Calculated properties

crystal & space group & case & method & result & expt. \\
\hline
Nb2VN5 & Cmcm & - & r2SCAN meta-GGA & formation energy -0.88 eV per atom & - \\
KHClF & Ima2 & - & HSE06 hybrid DFT & theoretical band gap 6.53 eV & - \\
ordered Mg0.25Zn0.75O & Pm-3m & - & r²SCANh & formation energy -1.93 eV per atom & - \\
Si & P43212 & - & GGA-PBE & total magnetic moment per atom 0.00 μ_B/atom & - \\
SnCl2 & P21/c & - & r²SCAN+rVV10 & V/N 29.9 Å^3/atom & SnCl2 (Pnma): volume 26.49 Å³/atom (diffraction) \\
FeI3 & P-31m & - & r²SCAN+rVV10 & site magnetic moment (max.) 3.81 μ_B; μ0M 0.00 T; energy by which FM order is favored over the best competing order -21 meV per magnetic atom & - \\
Cs2Zn3SnAs4 & Ibam & - & HSE06 hybrid DFT & theoretical minimum direct band gap 0.62 eV & - \\
K2P2S6 & Immm & gap: HSE06, wavelength: 589, thickness: 500 & r²SCAN+rVV10 with independent particles and HSE06's gap, where absorption reaches 1 per μm & photon energy at α = 1 × 10⁴ cm⁻¹ 2.91 eV & - \\
RbFe(SO4)2 & P-3 & - & r2SCAN meta-GGA & theoretical band gap 2.06 eV & - \\
Heusler Ni2MnGe & Fm-3m & - & r2SCAN meta-GGA & site magnetic moment (max.) 3.68 μ_B; μ0M 1.06 T; magnitude of the spin polarisation P at the Fermi energy 21 %; energy by which FM order is favored over the best competing order 83 meV per magnetic atom & - \\
Mo2N & I41/amd & - & GGA-PBE & formation energy -0.27 eV per atom & formation enthalpy -81.89 kJ/mol (powder, 298 K, combustion calorimetry) \\
Ti3Fe13Co4 & I4/mcm & - & r2SCAN meta-GGA & formation energy 0.17 eV per atom & - \\
Cs4AuI3 & Pm-3m & - & r²SCAN+rVV10 & theoretical band gap 3.64 eV & - \\
PuNiGa & P-62m & - & r2SCAN meta-GGA & total magnetic moment per atom 0.00 μ_B/atom & - \\
Ta3Ir5 & Cmmm & - & GGA-PBE & V/N 15.7 Å^3/atom & - \\
NiCr2S4 & C2/m & - & r²SCAN+rVV10 & V/N 16.1 Å^3/atom & - \\